compound, space group, system, functional, remark, result, experiment
Al2YLa, Amm2, at the lattice parameters of LaYGa2, r2SCAN, -, average distance from each atom to its closest neighbor 2.878 Å, -
Al4As3Sb, P3m1, -, HSE06, -, "calculated direct gap E_g,dir 1.315 eV", -
InCu4Lu, F-43m, -, SevenNet-0 (machine-learned potential), -, formation energy per atom -0.28 eV atom⁻¹, -
AuRh3La2, R-3m, -, MACE-MPA-0 (machine-learned potential), -, bulk modulus 116 GPa, -
Cd3BeS4, P-43m, -, PBEsol, -, static relative permittivity 9.5, -
Ga2Sr3Se6, I4/mmm, -, PBEsol, -, average volume per atom 26.8 Å³/atom, -
Ru5TaSi4, P4/mmm, under biaxial strain of -1.5% in the (110) plane, r2SCAN, doubtful, elastic strain energy 7.460 meV/atom, -
YGaO2Se, P4mm, -, LDA, -, CBM effective mass 0.20 m₀, -
Pt7Pd, Fm-3m, -, r2SCAN, -, lowest Γ-point phonon frequency excluding acoustic modes (imaginary reported as negative) 91.98 cm⁻¹, -
PbLaSbO6, P312, under 5 GPa, r2SCAN, -, static relative permittivity 14.7, -
Mn2DySi2, I4/mmm, -, PBEsol+DMFT, -, highest long-lived on-site d-electron moment in the paramagnetic (PM) phase 1.790 μ_B; maximum instantaneous local moment of a d shell 2.524 μ_B, -
SbTaO4, Cmc21, -, SevenNet-0+D3(BJ) (machine-learned potential), -, average volume per atom 13.8 Å³/atom, SbTaO4 (Pnna): volume = 13.37 Å³/atom (diffraction)
NiHfGe, Pnma, -, PET-OMAD-S (machine-learned potential), -, bulk modulus 159 GPa, -
B2 FeSi, -, under biaxial strain of +1% in the (110) plane, TPSS, "doubtful: the average over energy may be far from the value at the Fermi level itself, and can even change the other way", average DOS within approximately ±0.2 eV of the Fermi level 0.312 states/eV per atom, -
LiCaBN2, I-4m2, -, PET-MAD-S 1.6 (machine-learned potential), -, elastic constant C44 3.90 GPa; polycrystalline Poisson's ratio ν (Hill average) 0.412; polycrystalline P-wave velocity 6.703 km/s; polycrystalline transverse sound velocity 2.588 km/s; Debye temperature from elastic constants 345.3 K, -
2H-SiC, P6_3mc, -0.5% strain applied along the [11-20] axis, SOGGA11-X, -, "calculated direct gap E_g,dir 7.066 eV", "unstrained SiC (cubic, F-43m): smallest direct gap = 6.0 eV (300 K)"